First-principles data

PBEsol0 run on rhombohedral Ga3NP2 [R3], neutral O_i defect, 24-atom supercell finished: calculated largest energy gap near the Fermi level = 1.256 eV, calculated highest occupied to lowest unoccupied eigenvalue gap = 1.256 eV
DD-PBE0 run on tetragonal LiAgAl2Se4 [I-4], neutral v_Se defect, 32-atom supercell finished: calculated largest energy gap near the Fermi level = 3.255 eV, calculated highest occupied to lowest unoccupied eigenvalue gap = 3.255 eV
PBE0 run on ZrO2 [P42/nmc], Pd substituting for Zr, 1 in 16 finished: calculated largest energy gap near the Fermi level = 4.357 eV, calculated highest occupied to lowest unoccupied eigenvalue gap = 4.357 eV; vs experimental value: undoped ZrO2 (tetragonal, P42/nmc): band gap = 5.8 eV
HSE06+D3(BJ) run on hexagonal WMo2SnS8 [P-6m2] finished: calculated largest energy gap near the Fermi level = 0.499 eV, calculated highest occupied to lowest unoccupied eigenvalue gap = 0.499 eV
PBEsol run on tetragonal Sr2SnO4 [P42/ncm], Se_O defect (site 1 of 3), substitution level 1/16 finished: calculated largest energy gap near the Fermi level = 1.674 eV, calculated highest occupied to lowest unoccupied eigenvalue gap = 1.674 eV; vs experimental value: undoped Sr2SnO4 (Cmce): optical gap = 4.6 eV (roughly, at an unstated temperature, by optical absorption)
HSE06 run on AlN [Fm-3m], As substituting for N, 1 in 27 finished: calculated largest energy gap near the Fermi level = 4.390 eV, calculated highest occupied to lowest unoccupied eigenvalue gap = 4.390 eV; vs experimental value: undoped AlN (wurtzite, P63mc): band gap = 6.2 eV (298 K)
HSE06 run on BaLa2ZnO5 [I4/mcm], Cd substituting for Zn, 1 in 4 finished: calculated largest energy gap near the Fermi level = 4.504 eV, calculated highest occupied to lowest unoccupied eigenvalue gap = 4.504 eV; vs experimental value: BaLa2ZnO5 (I4/mcm): optical gap = 4.7 eV (roughly, from a Tauc plot for an indirect gap, at an unstated temperature, by diffuse reflectance, on a powder)
N12 run on tetragonal Ga5Al2Sb7 [I-4m2], As_Sb defect (site 4 of 4), substitution level 1/14 finished: calculated largest energy gap near the Fermi level = 0.234 eV, calculated highest occupied to lowest unoccupied eigenvalue gap = 0.234 eV
B1WC run on chalcopyrite ZnGeP2 [I-42d], Si substituting for P, 1 in 16 (remark: doubtful: the moment doesn't fit the electron count, so bands are partly filled on this k-mesh) finished: calculated largest energy gap near the Fermi level = 1.032 eV, calculated highest occupied to lowest unoccupied eigenvalue gap = 0.000 eV, net spin magnetic moment per cell = 0.749 μB, highest spin magnetic moment among all atomic sites = 0.127 μB; vs experimental value: undoped ZnGeP2 (I-42d): band gap = 2.2 eV
GAM run on Rb2Cd2OSe2 [C2/m] finished: calculated largest energy gap near the Fermi level = 1.450 eV, calculated highest occupied to lowest unoccupied eigenvalue gap = 1.450 eV
DD-r2SCANH run on monoclinic CaTiGe2O7 [C2] finished: calculated largest energy gap near the Fermi level = 6.111 eV, calculated highest occupied to lowest unoccupied eigenvalue gap = 6.111 eV
r2SCAN+rVV10 run on InAl2As3 [P3m1] finished: calculated largest energy gap near the Fermi level = 1.325 eV, calculated highest occupied to lowest unoccupied eigenvalue gap = 1.325 eV